{"formula": "Zn2Mo3O8", "sg": "R-3m", "xc": "HSE", "computed minimum direct band gap [eV]": 2.50, "bandgap calculated with spin–orbit coupling (SOC) [eV]": 2.47, "experimental value": "Zn2Mo3O8 (P63mc): smallest direct gap 1.9 eV (single crystal, photoelectrochemical photocurrent spectrum); Zn2Mo3O8 (polar hexagonal A2Mo3O8 (kamiokite type), P63mc): band gap 1.75 eV (single crystal, optical transmittance)"}
{"formula": "Fe₂SiO₄ (11-20) surface", "sg": "#148", "case": "on: cation", "xc": "r²SCAN+U", "adsorption energy of NH₃ at a cation site [eV]": -1.36}
{"formula": "MgSbTe₃ (0001) surface", "sg": "#160", "xc": "r²SCAN", "surface formation energy [J/m²]": 0.02}
{"formula": "NiCu2In6", "sg": "P-3m1", "case": "slab: large", "xc": "r²SCAN", "remark": "−1.06 eV on another face", "energy of adsorption of COOH (r²SCAN meta-GGA) [eV]": -0.59}